Task: estimate the PBE result for cubic CsCdCl3 (Pm-3m) (+3% biaxial strain in the (001) plane).
Answer: mean atomic volume 31.4 Å3/atom
Experiment gives unstrained CsCdCl3 (Pm-3m) a volume of 28.12 Å³/atom (diffraction).